Computed values

Sc5GaN6 [C2/m] by PBE => computed smallest direct gap 0.488 eV
GaAl4As5 [R3m] by LDA => mean electron mass 0.09 m_e
L10 iron palladium by PBE => density of states within about 0.2 eV of the Fermi level 0.615 states/eV per atom, spin polarisation near the Fermi level -57.30 %, largest spin moment on one atom 2.860 μB; vs measured: ordered moment = 3.01 μB (for Fe, extrapolated from room temperature to 0 K, by neutron diffraction)
ScInO3 [R32], +2% biaxial strain in the (0001) plane by PBE => volume 13 Å³/atom
PbSnCSe [R3m], at 2 GPa by HSE06 => computed band gap 0.7 eV
MgCd2ZnO4 [P3m1], +1.2% biaxial strain in the (10-10) plane by SevenNet-l3i5 (machine-learned potential) => energy relative to the unstrained cell 1.900 meV/atom, mean in-plane stress, positive in tension 1.721 GPa
CoAl3 [Pm-3m], +2.4% uniaxial strain along [111] by PBEsol => volume 13 Å³/atom
In2GaAlS6 [P-6m2] by PBE => shear modulus (Hill average) 29.08 GPa, Young's modulus (Hill average) 77.17 GPa, elastic constant C11 107.9 GPa, elastic constant C12 72.86 GPa, elastic constant C13 42.50 GPa